Calculated properties

## monoclinic Mg2O3Sn (P2/m, No. 10)
HSE results
calculated band gap E_g: 0.34 eV

## tetragonal AgCuHgS4Sn (I-4, No. 82)
CAM-B3LYP results
calculated band gap E_g: 3.27 eV

## tetragonal Hf2La2O5Se2 (I4/mmm, No. 139), (001)-plane biaxial strain: +1.5%, cell clamped out of plane
r²SCAN results
remark: doubtful: two programs disagree under PBEsol
E(ε) − E(0): 7.255 meV atom⁻¹

## wurtzite gallium(III) phosphide
PET-OMAD-S+D3(BJ) (machine-learned potential) results
volume: 19.5 Å3/atom
lab value: GaP (F-43m): volume 20.24 Å³/atom (diffraction)

## monoclinic Ag3Cu2Ni2 (C2/m, No. 12)
EAM (force field) results
bulk modulus B_0: 114 GPa

## rhombohedral In2STe2 (R-3m, No. 166)
r²SCAN results
remark: doubtful: it includes the strain energy of another functional's geometry
heat of formation: -0.41 eV atom⁻¹

## BaSiO3 (R-3m), +0.75% biaxial strain in the (0001) plane
HSE results
out-of-plane strain normal to (0001): -0.149 %

## hexagonal GaMo2Si (P6_3/mmc, No. 194)
optB88-vdW results
calculated band gap E_g: 0.00 eV

## monoclinic GeSi13 (Cm, No. 8)
GFN1-xTB (tight binding) results
hole conductivity effective mass (directional harmonic mean): 0.283 m_e

## rhombohedral In6O (R-3m, No. 166)
GAM results
remark: doubtful: it includes the strain energy of another functional's geometry
heat of formation: 0.02 eV atom⁻¹

## cubic tetrachlorosilane (I-43m, No. 217)
PBEsol+D3(BJ) results
effective mass of electrons: 0.78 m_e

## rock-salt yttrium antimonide (Fm-3m, No. 225)
MS2 results
volume: 29.3 Å3/atom
lab value: volume 29.28 Å³/atom (diffraction)

## trigonal MoNb2Se3Te3 (P3m1, No. 156)
HSE results
remark: doubtful: it includes the strain energy of another functional's geometry
heat of formation: -0.58 eV atom⁻¹

## tetragonal Co2GaHf2InIr2 (P-4m2, No. 115), ε_biax = +2% in the (001) plane
r²SCAN results
cell length a: 4.665 angstrom
lattice parameter c: 5.845 angstrom
crystallographic density D_x: 13.62 g cm⁻³
average nearest-neighbor distance: 2.720 angstrom
minimum distance from Ir to its nearest neighbors: 2.738 angstrom
distance from iridium to the furthest atom in its first coordination sphere: 3.301 angstrom

## tetragonal As3Ce2Ir4Mn (P-4m2, No. 115)
GGA-PBEsol results
remark: not the ground state
volume: 17.3 Å3/atom

## Na6AsPS8 (Pm), -2% uniaxial strain along [001]
r²SCAN results
distance from phosphorus to the furthest atom in its first coordination sphere: 2.045 angstrom
strain averaged over the two transverse directions: 0.845 %

## ε-titanium monoxide, ε_biax = +0.75% in the (0001) plane
AM05 results
remark: doubtful: the average over energy may be far from the value at the Fermi level itself, and can even change the other way
near-Fermi-level density of states (DOS, window half-width ≈ 0.2 eV): 0.165 states/eV per atom

## hexagonal CPt3 (P6_322, No. 182)
GGA-PBEsol results
near-Fermi-level density of states (DOS, window half-width ≈ 0.2 eV): 0.562 states/eV per atom

## monoclinic Cd3Mg2SeTe4 (Cm, No. 8)
GGA-PBEsol results
hole conductivity effective mass (directional harmonic mean): 0.261 m_e

## triclinic C6H8Cl4Hg2N2 (P-1, No. 2)
r2SCAN+D3(BJ) results
volume: 13.7 Å3/atom
lab value: volume 13.95 Å³/atom (100 K, diffraction)

## hexagonal HfSiTa (P-62m, No. 189)
r²SCAN results
crystallographic density D_x: 12.27 g cm⁻³
average nearest-neighbor distance: 2.671 angstrom
cell length a: 7.011 angstrom
lattice parameter c: 3.695 angstrom
⟨d_NN⟩ (Ta site, 4-fold coordination): 2.612 angstrom

## monoclinic Mg2O4SnZn (P2/m, No. 10)
SCAN results
heat of formation: -1.94 eV atom⁻¹

## hexagonal Ba2CuPtSb2 (P-6m2, No. 187), ε_biax = +1.5% in the (0001) plane
r²SCAN results
volume: 30.2 Å3/atom

## tetragonal Pb4S3Se2Sn (I4/mmm, No. 139)
MGGAC results
hole conductivity effective mass (directional harmonic mean): 0.141 m_e

## NaSrPbNbO6 (F-43m)
GGA-PBEsol results
calculated band gap E_g: 1.81 eV

## Ir4MgZnAl2 (I4/mmm)
GGA-PBEsol results
volume: 13.6 Å3/atom

## Ta4W2Mo3 (P-3m1)
EAM (force field) results
c44: 93.91 GPa
VRH Poisson's ratio: 0.312
polycrystalline P-wave velocity: 4.889 km s⁻¹
S-wave velocity of the polycrystalline material: 2.555 km s⁻¹
Θ_D (elastic): 333.3 K

## SNAS (Al3NbO14Si2Sr3)
CHGNet 0.3.0+D3(BJ) (machine-learned potential) results
bulk modulus B_0: 95 GPa

## orthorhombic Ca4Cu3Zn (Pmm2, No. 25)
AM05 results
calculated band gap E_g: 0.00 eV

## cubic CoCuIrNb (F-43m, No. 216)
MACE-MPA-0 (machine-learned potential) results
c11: 208.4 GPa
c12: 214.6 GPa
c44: 128.2 GPa

## K2PdH6 (Fm-3m)
GGA-PBEsol results
calculated direct gap E_g,dir: 3.434 eV

## tetragonal O4TiV (I4_1md, No. 109)
GGA-PBEsol results
volume: 10.0 Å3/atom